Computed values

Compound  Space group  System  Theory  Result  experimental value
TaO(PO4)  P4/n  -  r2SCAN meta-GGA  high-frequency dielectric constant ε_∞ (r2SCAN) 3.77  -
CoSnNb₂O₈  No. 12  -  HSE06, on the structure from r2SCAN+U  optical permittivity ε_opt 4.77  -
TlCu₃In₆SnTe₁₃  No. 146  -  r2SCAN+rVV10  mass density 5.92 g/cc; E_coh per atom 3.10 eV/atom  -
NiGe  P6/mmm  -  r2SCAN meta-GGA  average volume per atom 13.9 A^3/atom  NiGe (Pnma): volume 13.40 Å³/atom (diffraction)
Bi₈SiF₆  No. 107  -  HSE06 hybrid DFT  HSE06 birefringence at 193 nm 0.068; index of refraction at λ = 193 nm (HSE06) 0.92  -
Ir₃In₃Ge₄  No. 229  -  r2SCAN meta-GGA  net magnetic moment μ 0.00 μB/atom  -
AgBiSe₂  No. 227  temperature: 300  Boltzmann equation in r2SCAN+rVV10  mean relative phonon linewidth at room temperature (BTE, r2SCAN) 11.69 %  -
MnCu3  P4/mmm  -  r2SCAN meta-GGA  mass density 8.35 g/cc; E_compound − E_competing phases 33 meV atom⁻¹; E_coh per atom 3.74 eV/atom; density of states at the Fermi energy 0.35 per eV per atom  -
ScBe₆C₄  No. 166  -  r2SCAN meta-GGA  electron-phonon resistivity at 300 K 12.3 μΩ·cm  -
Ag₂Al₂Te₃S  No. 5  -  AMSET without the carriers' screening of phonons (r2SCAN's bands fitted to HSE06's, with spin-orbit coupling)  polar optical phonon (POP) fraction of intrinsic electron scattering at 600 K 94 %; n-type power factor anisotropy at 600 K (AMSET, best-axis peak over worst-axis value at the same doping) 1.1; (S²σ)_max along the best-performing axis (n-type, T = 600 K, AMSET) 5.9 μW/(cm K²); AMSET n-type conductivity at 600 K for n = 10¹⁹ cm⁻³ 151 S/cm; AMSET-calculated mobility at 600 K for an electron concentration of 10¹⁹ cm⁻³ 94 cm²/Vs  -
NaAu₃Ga₄S₈  No. 3  -  r2SCANh  calculated band gap in the presence of spin-orbit coupling 2.45 eV; mass density 5.32 g/cc; E_compound − E_competing phases 86 meV atom⁻¹  -
CaLaH₃F₂  No. 115  -  DFT (PBEsol)  mass density 4.37 g/cc; E_compound − E_competing phases 99 meV atom⁻¹  -